crystal; space group; case; functional; remark; V/N [Å^3/atom]; measured
AuSi4P2; No. 12; -; GGA-PBEsol; -; 17; -
Ta2Nb2VN5; No. 187; -; GGA-PBEsol; -; 10; -
CoRh2Te2Se2; No. 74; -; GGA-PBEsol; -; 20; -
CdHgSn2S4; No. 121; -; GGA-PBEsol; -; 29; -
MnAl2; P4/mmm; spins 120° spiral; r²SCAN; doubtful; 16; -
UOS; P4/nmm; -; PBEsol+U; -; 17; volume = 16.48 Å³/atom (diffraction)
Mg3Cd3S4Se2; P3m1; -; GAM; -; 26; -
TiNiSi2; Pmn21; -; HISS+SOC; -; 13; -
HfSn2S5Se; No. 8; -; r²SCAN+rVV10; -; 23; -
Sn6S5; C2/m; -0.8% uniaxial strain along [001]; GGA-PBEsol; -; 24; -
C18H10Cl2O2S2; No. 2; -; PET-MAD-S 1.6+D3(BJ) (machine-learned potential); -; 11; volume = 11.20 Å³/atom (130 K, diffraction)
Ba4Ge; No. 87; -; r²SCAN; -; 51; -